Relaxed structures from a DFT study of interstitial Ni in ZrSiO4 (I41/amd)

They can include metastable forms and reference structures, such as a clean host or a free molecule. Learned potentials proposed many of the starting structures, and made any amorphous part.

A periodic cell (NiO168Si42Zr42), relaxed in r2SCAN with forces of up to 0.15 eV/Å left:
253
Lattice="-13.2452 0 5.988 -6.6226 -13.2452 0 3.3113 3.3113 14.9701" pbc="T T T"
O -4.538 -8.278 0.329
Si -3.312 -4.966 0.745
O -6.619 -12.811 1.172
O -6.617 -10.376 1.172
O -9.933 -12.805 1.819
O -3.309 -6.183 1.819
O -3.309 -3.744 1.817
Si -6.62 -11.594 2.247
Si -6.617 -4.972 2.244
Zr -3.304 -1.643 2.241
O -7.858 -8.323 2.637
O -5.419 -8.276 2.686
O -1.212 -1.654 2.667
O -5.398 -1.645 2.668
O -12.024 -11.586 3.32
O -7.843 -11.599 3.315
O -7.854 -4.954 3.296
O -5.402 -4.983 3.323
Zr -9.932 -11.583 3.741
Si -6.663 -8.297 3.736
Zr -9.942 -4.964 3.738
Zr -3.287 -4.94 3.719
Si -6.619 -1.638 3.739
O -3.284 -2.853 4.146
O -9.951 -9.495 4.164
O -9.949 -7.057 4.166
O -3.292 -7.052 4.16
O -9.939 -2.869 4.161
O -3.309 -0.425 4.168
O -13.252 -9.496 4.816
O -6.648 -9.521 4.805
O -13.255 -7.056 4.814
O -6.77 -7.08 4.793
O -6.621 -2.849 4.814
O -6.619 -0.42 4.813
O 0.005 -0.442 4.814
Zr -13.244 -11.582 5.242
Zr -6.62 -11.602 5.239
Si -9.967 -8.277 5.237
Zr -13.25 -4.967 5.237
Zr -6.663 -4.945 5.22
Si -9.93 -1.655 5.239
Si -3.304 -1.647 5.237
O -8.746 -4.941 5.644
O -4.448 -4.757 5.637
O -17.774 -11.592 5.664
O -15.336 -11.589 5.665
O -11.154 -11.584 5.666
O -8.715 -11.587 5.666
O -11.169 -4.968 5.668
O -2.038 -4.954 5.654
O -15.348 -8.278 6.315
O -11.185 -8.274 6.309
O -8.768 -8.303 6.328
O -4.518 -8.33 6.285
O -11.149 -1.656 6.312
O -8.711 -1.654 6.312
O -2.085 -1.655 6.31
O -4.521 -1.649 6.311
Ni -5.029 -6.412 6.459
Si -16.555 -11.589 6.737
Si -9.935 -11.584 6.737
Zr -13.261 -8.276 6.74
Zr -6.691 -8.327 6.742
Si -9.947 -4.962 6.736
Zr -13.241 -1.656 6.736
Zr -6.615 -1.649 6.733
Si -3.221 -4.92 6.753
O -13.248 -10.369 7.165
O -6.616 -10.407 7.159
O -13.244 -6.186 7.159
O -6.805 -6.204 7.223
O -13.239 -3.745 7.159
O -6.627 -3.741 7.16
O -6.619 0.438 7.161
O 0.003 0.413 7.166
O -16.559 -10.371 7.81
O -9.945 -10.371 7.816
O -9.924 -6.183 7.808
O -9.935 -3.746 7.811
O -3.257 -3.725 7.84
O -9.93 0.436 7.81
O -3.307 0.443 7.811
O -3.155 -6.156 7.854
Si -13.245 -11.59 8.235
Zr -16.568 -8.276 8.232
Zr -9.948 -8.279 8.238
Si -13.234 -4.966 8.228
Si -6.638 -4.939 8.25
Zr -9.928 -1.655 8.234
Zr -3.305 -1.639 8.241
Si 0.003 1.631 8.239
Zr -3.289 -8.291 8.259
O -14.471 -8.276 8.66
O -12.032 -8.277 8.661
O -7.86 -8.329 8.679
O -5.399 -8.29 8.663
O -12.019 -1.657 8.656
O -7.837 -1.656 8.659
O -5.396 -1.656 8.657
O -1.215 -1.655 8.662
O -18.644 -11.596 9.306
O -14.464 -11.592 9.308
O -12.026 -11.59 9.309
O -14.451 -4.964 9.299
O -12.015 -4.969 9.302
O -5.394 -4.982 9.294
O -7.842 -4.92 9.334
O -1.218 1.645 9.309
O 1.223 1.642 9.31
Zr -16.554 -11.592 9.73
Zr -9.934 -11.583 9.735
Si -13.251 -8.279 9.732
Si -6.623 -8.29 9.731
Zr -9.927 -4.964 9.735
Si -13.238 -1.659 9.728
Si -6.616 -1.654 9.73
Si 0.004 -1.658 9.733
Zr -3.29 -4.956 9.751
O -16.532 -9.498 10.145
O -9.947 -9.498 10.161
O -9.931 -7.056 10.157
O -3.312 -7.062 10.159
O -9.933 -2.874 10.157
O -3.311 -2.867 10.166
O -9.929 -0.436 10.156
O -3.311 -0.429 10.159
O -13.248 -9.497 10.806
O -6.612 -9.503 10.812
O -13.243 -7.06 10.806
O -6.63 -7.062 10.796
O -13.233 -2.879 10.8
O -6.608 -2.873 10.804
O -6.619 -0.435 10.803
O 0.003 -0.438 10.806
Si -16.515 -8.279 11.212
Si -9.931 -8.276 11.228
Si -3.31 -8.278 11.234
Zr -13.218 -4.969 11.223
Zr -6.619 -4.968 11.231
Si -9.93 -1.655 11.228
Si -3.311 -1.646 11.234
Zr -6.62 1.656 11.229
Zr 0.002 1.654 11.231
O -17.77 -11.587 11.651
O -15.333 -11.586 11.654
O -11.139 -4.967 11.654
O -8.706 -4.969 11.661
O -4.528 -4.967 11.653
O -2.09 -4.967 11.658
O -4.53 1.657 11.655
O -2.09 1.66 11.655
O 2.095 1.657 11.652
O -15.324 -8.277 12.312
O -11.149 -8.274 12.303
O -8.712 -8.279 12.3
O -4.529 -8.282 12.304
O -11.148 -1.657 12.302
O -8.71 -1.655 12.299
O -4.529 -1.647 12.306
O -2.091 -1.649 12.304
Si -16.553 -11.588 12.725
Zr -13.232 -8.279 12.73
Zr -6.62 -8.281 12.723
Si -9.924 -4.968 12.731
Si -3.312 -4.967 12.729
Zr -13.24 -1.665 12.725
Zr -6.619 -1.653 12.724
Zr 0 -1.655 12.725
Si -3.31 1.657 12.727
O -6.623 -6.187 13.144
O -6.623 -3.747 13.145
O -6.622 0.438 13.149
O -13.24 -10.369 13.151
O -6.62 -10.37 13.152
O -13.231 -6.191 13.159
O -13.233 -3.752 13.155
O 0.002 0.437 13.15
O -16.551 -10.368 13.801
O -9.932 -10.368 13.799
O -9.93 -6.188 13.8
O -3.312 -6.188 13.798
O -9.93 -3.747 13.8
O -3.312 -3.746 13.798
O -9.931 0.438 13.797
O -3.31 0.438 13.8
Zr -9.928 -8.278 14.225
Zr -3.308 -8.279 14.224
Si -13.232 -4.969 14.229
Si -6.625 -4.967 14.216
Zr -9.931 -1.657 14.222
Zr -3.31 -1.654 14.224
Si -6.62 1.656 14.223
Si 0.003 1.656 14.223
O -7.839 -8.277 14.643
O -5.401 -8.276 14.646
O -12.02 -1.66 14.65
O -7.841 -1.655 14.643
O -5.402 -1.653 14.648
O -1.22 -1.654 14.646
O -14.455 -8.29 14.655
O -12.018 -8.28 14.651
O -14.44 -4.953 15.317
O -12.011 -4.969 15.298
O -7.843 -4.968 15.29
O -5.405 -4.967 15.283
O -7.841 1.658 15.294
O -5.4 1.655 15.294
O -1.217 1.659 15.294
O 1.223 1.658 15.294
Si -13.234 -8.281 15.726
Si -6.62 -8.274 15.717
Zr -9.931 -4.968 15.723
Zr -3.319 -4.971 15.718
Si -6.623 -1.654 15.718
Zr -9.93 1.65 15.722
Zr -3.308 1.656 15.719
O -16.547 -9.496 16.144
O -9.929 -9.496 16.145
O -9.93 -7.058 16.145
O -9.932 -2.875 16.144
O -3.314 -2.878 16.14
O -9.932 -0.437 16.143
O -3.298 -0.437 16.145
O -13.238 -9.499 16.797
O -13.239 -7.059 16.794
O -6.626 -7.056 16.788
O -13.24 -2.874 16.797
O -6.627 -2.876 16.787
O -6.63 -0.433 16.788
Si -9.931 -8.277 17.218
Zr -13.238 -4.966 17.222
Zr -6.63 -4.966 17.208
Si -9.935 -1.656 17.215
Zr -6.621 1.656 17.215
O -11.155 -4.967 17.643
O -8.72 -4.967 17.641
O -8.713 1.658 17.639
O -4.527 1.666 17.636
O -15.335 -8.278 18.291
O -11.152 -8.275 18.289
O -11.155 -1.654 18.286
O -8.718 -1.654 18.289
Zr -13.243 -8.278 18.715
Si -9.938 -4.965 18.715
Si -9.931 1.657 18.713
O -13.249 -6.186 19.141
O -13.249 -3.746 19.141
O -6.619 2.877 19.139
O -9.933 0.438 19.785
O -9.93 2.876 19.785
Si -13.254 -4.966 20.212
O -12.027 -1.652 20.632

A periodic cell (NiO64Si16Zr16), relaxed in r2SCAN with forces of up to 0.19 eV/Å left:
97
Lattice="6.6226 -6.6226 5.988 6.6226 6.6226 5.988 -6.6226 -6.6226 5.988" pbc="T T T"
O -1.254 -1.665 2.683
O 1.185 -1.656 2.685
Si -0.034 -1.654 3.754
Zr 3.294 1.651 3.758
O 3.281 -2.871 4.178
O 3.283 -0.438 4.192
O -0.031 -2.868 4.83
O -0.036 -0.431 4.816
Zr -0.013 -4.955 5.254
Si 3.277 -1.658 5.259
O -4.532 -5.1 5.7
O -2.092 -4.985 5.694
O 2.066 -4.968 5.68
O 4.499 -4.959 5.674
O 2.074 1.641 5.691
O 4.516 1.675 5.665
O 2.054 -1.657 6.326
O 4.491 -1.657 6.337
Si 3.287 -4.965 6.747
Zr -0.031 -1.645 6.746
Si 3.308 1.651 6.749
Zr 6.593 4.979 6.747
Si -3.319 -4.998 6.76
Zr 6.573 -1.631 6.77
O -0.018 -6.173 7.17
O 6.592 -6.196 7.203
O -0.013 -3.734 7.174
O 6.63 -3.745 7.166
O 6.601 0.452 7.187
O 6.614 2.889 7.176
O 3.296 -6.186 7.816
O -3.347 -3.753 7.806
O 3.284 -3.749 7.821
O 3.365 0.416 7.8
O 3.31 2.874 7.816
O -3.304 -6.198 7.852
Zr -3.361 -8.283 8.241
Zr 3.301 -8.266 8.23
Si -0.018 -4.953 8.244
Si 6.61 -4.956 8.248
Zr 3.278 -1.663 8.245
Si 6.623 1.673 8.252
O -1.278 -8.223 8.642
O 1.163 -8.175 8.677
O -1.252 -1.657 8.673
O 5.379 -1.67 8.672
O 1.186 -1.629 8.674
O 7.815 -1.645 8.674
O 1.203 -4.961 9.313
O 7.825 -4.962 9.326
O -1.241 -4.946 9.309
O 5.385 -4.943 9.314
O 5.415 1.679 9.329
O 7.844 1.667 9.318
Si -0.104 -8.173 9.739
Zr 3.294 -4.967 9.744
Si 6.597 -1.654 9.745
Si -0.034 -1.648 9.745
Zr 3.336 1.59 9.747
Zr 9.923 1.654 9.747
Ni 1.357 -10.082 9.853
O 3.295 -9.495 10.201
O 3.295 -7.058 10.161
O 3.264 -2.899 10.17
O 9.901 -2.875 10.165
O 3.32 -0.484 10.153
O 9.904 -0.44 10.173
O -0.195 -9.402 10.843
O -0.055 -6.989 10.826
O -0.016 -2.872 10.809
O 6.603 -2.868 10.819
O -0.068 -0.454 10.843
O 6.594 -0.432 10.814
Zr 6.601 -4.966 11.238
Zr -0.017 -4.931 11.242
Si 3.281 -1.683 11.24
Si 9.9 -1.66 11.242
Zr -0.026 -11.617 11.252
Si 3.286 -8.25 11.258
O 2.07 -4.977 11.671
O 4.507 -4.963 11.658
O 2.046 -8.259 12.302
O 4.501 -8.273 12.323
O 2.061 -1.656 12.31
O 4.501 -1.677 12.306
O 8.684 -1.661 12.32
O 11.12 -1.663 12.315
Si 3.295 -4.972 12.738
Zr 6.58 -1.638 12.72
O 6.542 -6.188 13.118
O 6.616 -3.743 13.163
O 3.293 -6.192 13.81
O 3.299 -3.751 13.809
Zr 3.283 -8.284 14.235
Si 6.585 -4.986 14.213
O 7.861 -5.245 15.214
O 5.387 -4.983 15.305

A periodic cell (NiO168Si42Zr42), relaxed in r2SCAN:
253
Lattice="-13.2452 0 5.988 -6.6226 -13.2452 0 3.3113 3.3113 14.9701" pbc="T T T"
O -4.537 -8.269 0.327
Si -3.309 -4.964 0.748
O -6.622 -12.811 1.174
O -6.626 -10.376 1.173
O -9.936 -12.807 1.825
O -3.311 -6.184 1.82
O -3.308 -3.746 1.821
Si -6.623 -11.593 2.248
Si -6.62 -4.997 2.25
Zr -3.293 -1.656 2.246
O -7.85 -8.29 2.671
O -5.409 -8.287 2.671
O -5.374 -1.68 2.684
O -1.208 -1.654 2.669
O -12.029 -11.571 3.331
O -7.843 -11.591 3.319
O -7.84 -4.978 3.321
O -5.402 -4.984 3.323
Zr -9.932 -11.59 3.748
Si -6.63 -8.285 3.741
Zr -9.934 -4.975 3.747
Zr -3.312 -4.964 3.74
Si -6.599 -1.692 3.751
O -9.938 -9.502 4.17
O -9.94 -7.065 4.168
O -3.321 -7.057 4.163
O -9.938 -2.89 4.19
O -3.297 -2.876 4.172
O -3.301 -0.435 4.168
O -13.255 -9.498 4.816
O -6.63 -9.502 4.815
O -13.251 -7.059 4.818
O -6.631 -7.068 4.816
O -6.578 -2.892 4.847
O -6.626 -0.446 4.799
O 0.006 -0.433 4.813
Zr -13.248 -11.596 5.242
Zr -6.622 -11.589 5.241
Si -9.942 -8.282 5.241
Zr -13.245 -4.965 5.238
Zr -6.622 -4.979 5.245
Si -3.303 -1.654 5.241
Si -9.923 -1.65 5.236
O -17.779 -11.588 5.669
O -15.339 -11.585 5.665
O -11.155 -11.594 5.667
O -8.713 -11.588 5.666
O -11.154 -4.975 5.668
O -8.712 -4.974 5.669
O -4.531 -4.969 5.663
O -2.093 -4.965 5.663
O -15.342 -8.267 6.316
O -11.161 -8.279 6.313
O -8.722 -8.279 6.313
O -4.543 -8.277 6.309
O -8.705 -1.655 6.311
O -2.083 -1.651 6.313
O -11.143 -1.64 6.311
O -4.521 -1.647 6.313
Si -16.556 -11.587 6.74
Si -9.934 -11.588 6.737
Zr -13.253 -8.278 6.735
Zr -6.636 -8.279 6.734
Si -9.934 -4.969 6.739
Si -3.313 -4.963 6.735
Zr -13.231 -1.656 6.734
Zr -6.613 -1.661 6.736
O -13.245 -10.371 7.159
O -6.622 -10.365 7.16
O -13.248 -6.186 7.162
O -6.624 -6.191 7.163
O -6.624 -3.752 7.168
O -13.239 -3.747 7.161
O -6.621 0.434 7.155
O 0.004 0.442 7.16
O -16.558 -10.367 7.809
O -9.937 -10.369 7.81
O -9.937 -6.188 7.812
O -3.321 -6.181 7.807
O -9.934 -3.746 7.807
O -3.313 -3.743 7.805
O -9.93 0.438 7.81
O -3.308 0.439 7.811
Si -13.244 -11.592 8.229
Si -6.621 -11.584 8.232
Zr -16.566 -8.273 8.233
Zr -9.943 -8.278 8.234
Zr -3.339 -8.271 8.225
Si -13.245 -4.966 8.233
Si -6.625 -4.971 8.237
Zr -9.925 -1.654 8.231
Zr -3.307 -1.652 8.233
O -14.472 -8.279 8.658
O -12.033 -8.278 8.657
O -7.855 -8.276 8.66
O -5.417 -8.274 8.658
O -12.016 -1.653 8.657
O -7.838 -1.661 8.655
O -5.398 -1.66 8.653
O -1.216 -1.645 8.656
O -18.648 -11.591 9.306
O -14.463 -11.59 9.301
O -12.025 -11.59 9.303
O -14.464 -4.965 9.306
O -12.026 -4.966 9.306
O -7.845 -4.973 9.307
O -5.405 -4.97 9.308
O -1.219 1.662 9.3
O 1.221 1.664 9.304
Zr -16.556 -11.588 9.731
Si -13.252 -8.278 9.728
Si -6.636 -8.273 9.73
Zr -9.935 -4.964 9.728
Zr -3.315 -4.961 9.728
Si -13.235 -1.653 9.729
Si -6.618 -1.661 9.725
Si 0.004 -1.637 9.726
Zr -3.31 1.655 9.731
O -16.569 -9.495 10.149
O -9.945 -9.497 10.158
O -9.946 -7.057 10.158
O -3.321 -7.051 10.156
O -9.932 -2.873 10.152
O -3.316 -2.874 10.151
O -9.928 -0.433 10.154
O -3.306 -0.434 10.155
O -13.249 -9.494 10.803
O -6.632 -9.492 10.801
O -13.249 -7.057 10.801
O -6.632 -7.056 10.803
O -13.239 -2.871 10.801
O -6.62 -2.877 10.8
O -6.616 -0.439 10.79
O 0 -0.421 10.8
Si -16.571 -8.277 11.221
Si -9.946 -8.277 11.228
Si -3.323 -8.27 11.228
Zr -13.247 -4.958 11.224
Zr -6.625 -4.966 11.226
Si -9.931 -1.654 11.224
Si -3.31 -1.656 11.225
Zr -6.621 1.653 11.219
Zr 0.003 1.664 11.224
O -15.34 -11.573 11.642
O -2.085 1.668 11.636
O -17.778 -11.586 11.652
O -11.155 -4.959 11.65
O -8.716 -4.961 11.65
O -4.535 -4.968 11.652
O -2.096 -4.955 11.652
O -4.527 1.64 11.661
O 2.086 1.661 11.653
O -15.35 -8.277 12.288
O -11.161 -8.279 12.308
O -8.722 -8.268 12.298
O -4.544 -8.278 12.298
O -11.149 -1.65 12.298
O -8.713 -1.659 12.297
O -4.529 -1.652 12.299
O -2.086 -1.671 12.292
Si -16.555 -11.582 12.721
Zr -13.266 -8.264 12.709
Zr -6.626 -8.276 12.722
Si -9.935 -4.956 12.722
Si -3.316 -4.968 12.723
Zr -6.623 -1.661 12.719
Zr -13.24 -1.647 12.722
Zr 0.003 -1.64 12.726
Si -3.294 1.652 12.722
O -6.613 -10.362 13.146
O -13.251 -6.168 13.139
O -6.629 -6.188 13.148
O -6.624 -3.751 13.149
O -13.244 -3.734 13.144
O -6.69 0.428 13.101
O 0.008 0.444 13.148
O -13.233 -10.371 13.152
O -16.553 -10.364 13.796
O -9.91 -10.37 13.789
O -9.932 -6.178 13.792
O -3.317 -6.187 13.797
O -3.316 -3.752 13.797
O -9.935 -3.739 13.796
O -9.929 0.443 13.792
O -3.232 0.415 13.771
Zr -9.921 -8.26 14.205
Zr -3.32 -8.279 14.224
Si -13.248 -4.95 14.218
Si -6.628 -4.969 14.222
Zr -3.308 -1.669 14.219
Zr -9.929 -1.647 14.221
Si -6.644 1.627 14.196
Si 0.026 1.664 14.219
O -7.847 -8.277 14.647
O -5.409 -8.278 14.647
O -14.502 -8.213 14.614
O -7.84 -1.659 14.646
O -1.213 -1.662 14.641
O -12.021 -1.642 14.644
O -5.406 -1.648 14.647
O -12.061 -8.177 14.652
O -5.366 1.384 15.195
O -7.848 -4.967 15.293
O -5.408 -4.976 15.293
O -14.469 -4.945 15.288
O -12.027 -4.947 15.289
O -7.839 1.638 15.292
O -1.177 1.671 15.303
O 1.246 1.66 15.289
Si -6.627 -8.279 15.721
Si -13.326 -8.167 15.711
Zr -9.938 -4.954 15.718
Zr -3.318 -4.975 15.719
Si -6.624 -1.666 15.723
Zr -3.257 1.585 15.718
Zr -9.934 1.662 15.721
Ni -11.846 -10.097 15.868
O -16.562 -9.488 16.141
O -9.933 -7.047 16.137
O -9.932 -2.868 16.143
O -3.317 -2.905 16.149
O -3.28 -0.49 16.127
O -9.931 -0.429 16.144
O -9.911 -9.487 16.171
O -13.416 -9.392 16.816
O -6.63 -7.06 16.792
O -13.277 -6.984 16.801
O -13.24 -2.854 16.788
O -6.618 -2.893 16.786
O -6.653 -0.467 16.82
Si -9.932 -8.242 17.23
Zr -6.628 -4.971 17.216
Zr -13.249 -4.924 17.223
Si -9.933 -1.649 17.217
Zr -6.633 1.62 17.226
O -11.158 -4.957 17.641
O -8.719 -4.966 17.643
O -8.729 1.665 17.635
O -4.506 1.513 17.667
O -15.359 -8.254 18.303
O -11.17 -8.264 18.279
O -8.718 -1.663 18.294
O -11.155 -1.648 18.287
Zr -13.269 -8.251 18.736
Si -9.939 -4.965 18.715
Si -9.939 1.659 18.713
O -13.251 -6.168 19.146
O -13.244 -3.731 19.141
O -6.601 2.876 19.126
O -9.928 0.438 19.784
O -9.932 2.88 19.784
Si -13.25 -4.95 20.216
O -12.021 -1.647 20.636

A periodic cell (NiO64Si16Zr16, charge +3, net moment 1 μB), relaxed in HSE06 with forces of up to 0.17 eV/Å left:
97
Lattice="6.6226 -6.6226 5.988 6.6226 6.6226 5.988 -6.6226 -6.6226 5.988" pbc="T T T"
Ni 1.653 0.207 1.503
O 1.251 -1.435 2.639
O -1.198 -1.712 2.652
Si 0.005 -1.599 3.742
Zr 3.395 1.685 3.793
O 3.35 -0.451 4.144
O 3.329 -2.886 4.185
O 0.081 -2.844 4.776
O -0.023 -0.39 4.82
Zr 0.029 -4.954 5.218
Si 3.317 -1.643 5.255
O -2.102 -4.895 5.577
O 2.085 1.649 5.591
O 2.092 -4.976 5.675
O 4.509 -5 5.669
O 4.53 1.678 5.658
O -4.627 -5.126 6.035
O 2.096 -1.641 6.321
O 4.531 -1.646 6.327
Si -3.171 -4.869 6.74
Zr 0.004 -1.656 6.744
Zr 6.616 -1.641 6.748
Si 3.282 1.659 6.703
Zr 6.472 4.818 6.673
Si 3.298 -4.966 6.763
O -0.035 -6.179 7.141
O -0.006 -3.751 7.142
O 6.467 -3.746 7.118
O 6.626 0.429 7.147
O 6.5 -6.219 7.215
O 6.681 2.85 7.155
O -3.193 -6.219 7.766
O 3.342 -6.178 7.84
O 3.314 -3.752 7.84
O 3.293 0.451 7.788
O 3.284 2.871 7.786
O -3.16 -3.746 7.863
Si 0.009 -4.966 8.219
Si 6.478 -4.869 8.242
Zr 3.301 -1.657 8.238
Si 6.648 1.626 8.229
Zr -3.164 -8.428 8.307
Zr 3.291 -8.269 8.259
O 7.825 -1.687 8.648
O -1.172 -8.304 8.671
O 1.235 -8.256 8.651
O 5.389 -1.672 8.675
O -1.224 -1.647 8.656
O 1.21 -1.642 8.661
O 7.933 -5.125 8.949
O -1.202 -5 9.313
O 1.215 -4.976 9.305
O 7.847 1.628 9.319
O 5.419 1.664 9.274
O 5.409 -4.894 9.405
Zr 3.365 1.658 9.625
Si 0.05 -8.284 9.745
Si 6.616 -1.672 9.738
Si -0.01 -1.643 9.728
Zr 3.277 -4.955 9.765
Zr 9.914 1.613 9.755
O 3.262 -9.529 10.165
O 3.325 -7.074 10.156
O 9.894 -2.883 10.162
O 3.227 -2.844 10.205
O 3.331 -0.39 10.162
O 9.915 -0.449 10.155
O 0.036 -9.506 10.807
O 0.015 -7.072 10.814
O -0.023 -2.887 10.797
O 6.668 -2.906 10.805
O -0.043 -0.45 10.839
O 6.605 -0.451 10.813
Zr -0.088 -11.559 11.187
Si 3.313 -8.295 11.232
Zr 0.017 -5.011 11.212
Si 9.88 -1.662 11.224
Si 3.301 -1.6 11.24
Zr 6.564 -4.965 11.347
O 2.082 -4.995 11.651
O 4.511 -4.959 11.696
O 2.104 -8.31 12.322
O 4.541 -8.294 12.294
O 4.505 -1.712 12.328
O 11.101 -1.681 12.3
O 8.695 -1.634 12.319
O 2.056 -1.435 12.342
Si 3.282 -4.997 12.741
Zr 6.637 -1.646 12.714
O 6.637 -6.172 13.182
O 6.646 -3.75 13.183
O 3.303 -6.195 13.823
O 3.248 -3.772 13.815
Zr 3.315 -8.263 14.218
Si 6.647 -4.963 14.266
O 5.4 -4.945 15.311
O 7.844 -4.973 15.378

A periodic cell (NiO64Si16Zr16, charge +2, net moment 2 μB), relaxed in HSE06:
97
Lattice="6.6226 -6.6226 5.988 6.6226 6.6226 5.988 -6.6226 -6.6226 5.988" pbc="T T T"
Ni 1.654 0.142 1.502
O 1.234 -1.507 2.647
O -1.212 -1.715 2.661
Si 0 -1.624 3.743
Zr 3.373 1.676 3.771
O 3.341 -0.45 4.146
O 3.325 -2.879 4.178
O 0.062 -2.856 4.792
O -0.03 -0.409 4.816
Zr 0.024 -4.959 5.224
Si 3.314 -1.646 5.253
O -2.082 -4.882 5.587
O 2.09 1.646 5.61
O 2.089 -4.977 5.673
O 4.502 -4.965 5.651
O 4.526 1.67 5.663
O -4.575 -5.101 5.92
O 2.094 -1.643 6.318
O 4.529 -1.646 6.324
Si -3.176 -4.893 6.744
Zr 0.001 -1.656 6.744
Zr 6.619 -1.642 6.747
Si 3.288 1.656 6.718
Zr 6.479 4.852 6.684
Si 3.301 -4.965 6.754
O 6.515 -3.733 7.134
O 6.624 0.433 7.149
O -0.028 -6.181 7.153
O 6.394 -6.182 7.187
O -0.003 -3.75 7.151
O 6.655 2.856 7.154
O -3.087 -6.183 7.795
O 3.335 -6.181 7.829
O -3.208 -3.734 7.847
O 3.31 -3.75 7.831
O 3.292 0.447 7.803
O 3.282 2.869 7.801
Si 0.007 -4.965 8.228
Si 6.483 -4.893 8.238
Zr 3.305 -1.655 8.239
Si 6.633 1.635 8.231
Zr -3.172 -8.394 8.297
Zr 3.292 -8.274 8.253
O -1.171 -8.316 8.671
O 1.236 -8.261 8.655
O 5.393 -1.667 8.671
O 7.828 -1.666 8.65
O -1.222 -1.646 8.658
O 1.213 -1.643 8.663
O 7.883 -5.101 9.06
O -1.195 -4.965 9.331
O 1.218 -4.976 9.309
O 7.841 1.64 9.314
O 5.408 1.659 9.281
O 5.389 -4.882 9.395
Si 0.047 -8.287 9.748
Si 6.618 -1.665 9.736
Si -0.007 -1.646 9.73
Zr 3.339 1.655 9.674
Zr 3.282 -4.959 9.758
Zr 9.921 1.625 9.751
O 3.265 -9.517 10.166
O 3.324 -7.07 10.156
O 3.246 -2.856 10.19
O 9.893 -2.88 10.156
O 3.337 -0.409 10.166
O 9.919 -0.446 10.159
O 0.035 -9.503 10.814
O 0.01 -7.069 10.811
O -0.018 -2.88 10.804
O 6.665 -2.894 10.804
O -0.034 -0.45 10.836
O 6.606 -0.448 10.814
Zr -0.066 -11.569 11.211
Si 3.311 -8.288 11.234
Zr 0.009 -4.998 11.218
Si 9.883 -1.664 11.222
Si 3.308 -1.624 11.239
Zr 6.59 -4.967 11.296
O 2.088 -4.982 11.656
O 4.521 -4.964 11.688
O 2.101 -8.289 12.319
O 4.537 -8.289 12.298
O 4.519 -1.716 12.321
O 11.1 -1.693 12.299
O 8.694 -1.638 12.315
O 2.073 -1.508 12.334
Si 3.296 -4.988 12.739
Zr 6.637 -1.651 12.717
O 6.637 -6.176 13.167
O 6.647 -3.753 13.169
O 3.306 -6.189 13.821
O 3.274 -3.766 13.816
Zr 3.311 -8.266 14.222
Si 6.641 -4.966 14.251
O 5.404 -4.953 15.307
O 7.84 -4.976 15.36

A periodic cell (NiO64Si16Zr16, charge +1, net moment 1 μB), relaxed in HSE06:
97
Lattice="6.6226 -6.6226 5.988 6.6226 6.6226 5.988 -6.6226 -6.6226 5.988" pbc="T T T"
Ni 1.676 0.113 1.731
O 1.214 -1.755 2.684
O -1.221 -1.686 2.661
Si -0.016 -1.685 3.753
Zr 3.362 1.679 3.765
O 3.32 -0.447 4.147
O 3.345 -2.881 4.183
O -0.013 -2.882 4.839
O -0.01 -0.442 4.798
Zr 0.009 -4.974 5.239
Si 3.312 -1.648 5.249
O -2.068 -4.899 5.624
O 2.092 1.649 5.63
O 2.095 -4.97 5.668
O 4.519 -4.961 5.657
O -4.504 -4.946 5.665
O 4.521 1.661 5.662
O 2.089 -1.653 6.313
O 4.526 -1.636 6.324
Si 3.31 -4.959 6.747
Si -3.25 -4.905 6.715
Zr -0.004 -1.666 6.745
Zr 6.619 -1.64 6.738
Si 3.293 1.657 6.733
Zr 6.538 4.884 6.717
O 6.578 -3.727 7.137
O 6.615 2.848 7.146
O -0.014 -6.188 7.162
O 6.442 -6.164 7.181
O 0.005 -3.753 7.169
O 6.623 0.432 7.157
O -3.072 -6.16 7.785
O 3.324 -6.175 7.823
O -3.297 -3.738 7.831
O 3.308 -3.741 7.823
O 3.293 0.444 7.81
O 3.291 2.876 7.805
Zr 3.299 -8.27 8.245
Si 0.003 -4.971 8.236
Si 6.516 -4.893 8.236
Zr 3.305 -1.646 8.242
Si 6.622 1.639 8.238
Zr -3.222 -8.368 8.278
O -1.182 -8.304 8.658
O 1.232 -8.27 8.656
O -1.222 -1.657 8.666
O 5.396 -1.672 8.667
O 7.832 -1.655 8.651
O 1.211 -1.641 8.66
O 7.837 -5.045 9.2
O 1.215 -4.979 9.317
O -1.2 -4.95 9.335
O 7.839 1.65 9.312
O 5.405 1.651 9.299
O 5.378 -4.888 9.36
Si 0.028 -8.282 9.737
Si 6.62 -1.667 9.734
Si -0.003 -1.647 9.736
Zr 9.926 1.638 9.748
Zr 3.315 1.671 9.717
Zr 3.283 -4.954 9.75
O 3.307 -9.48 10.144
O 3.316 -7.049 10.159
O 3.248 -2.857 10.183
O 9.913 -2.876 10.158
O 3.335 -0.42 10.165
O 9.924 -0.443 10.157
O 0.014 -9.497 10.806
O 0.002 -7.063 10.806
O 0.001 -2.873 10.814
O 6.659 -2.895 10.798
O 6.609 -0.454 10.815
O -0.013 -0.443 10.83
Zr -0.023 -11.574 11.198
Si 3.311 -8.27 11.23
Zr 0.005 -4.986 11.229
Si 9.906 -1.658 11.227
Si 3.306 -1.631 11.242
Zr 6.606 -4.981 11.254
O 2.087 -4.971 11.663
O 4.523 -4.971 11.668
O 2.093 -8.278 12.305
O 4.526 -8.277 12.309
O 4.527 -1.714 12.309
O 11.125 -1.675 12.3
O 8.704 -1.644 12.309
O 2.087 -1.539 12.345
Si 3.306 -4.986 12.734
Zr 6.631 -1.661 12.72
O 6.617 -6.186 13.142
O 6.629 -3.759 13.146
O 3.305 -6.193 13.812
O 3.302 -3.773 13.815
Zr 3.307 -8.269 14.221
Si 6.622 -4.973 14.223
O 5.403 -4.968 15.3
O 7.829 -4.976 15.308
